DFT results

B₂Fe₇Sc₃ (R3̄m, rhombohedral)
functional: DFT (r2SCAN)
middle principal plasma frequency normalised by the highest: 0.65
integrated solar absorptance A_sol of an optically flat surface: 41 %
visible light transmission (VLT) at 10 nm film thickness: 24 %
−ε1/ε2 at 633 nm: 0.17
reflectivity R(λ = 633 nm): 58 %
reflectivity difference ΔR between polarisations at λ = 633 nm: 0 points

chalcopyrite AlLiTe₂
functional: hybrid DFT (HSE06)
net magnetization: 0.00 Bohr magnetons per atom

MgS₃Zn₂ (Cmc2₁, orthorhombic)
functional: hybrid DFT (HSE06)
calculated electronic band gap: 3.88 eV

BeAl2SiN4 (Pmn21)
functional: MPB, on r2SCAN with the gap of HSE06
minimum pitch between two waveguides at 450 nm: 795 nm

FeOsSi₂ (P2₁, monoclinic)
functional: DFT (r2SCAN)
compression modulus: 224 GPa

B₄ScTa (Immm, orthorhombic)
functional: DFT (r2SCAN)
compression modulus: 260 GPa

Pr12MgNi6 (Im-3), (310) surface, no spin
functional: DFT (r2SCAN)
surface energy γ: 1.01 J/m2

BSc₃Sn (Pm3̄m, cubic)
functional: DFT (r2SCAN)
volume: 20.1 A^3/atom
observed: volume = 19.10 Å³/atom (diffraction)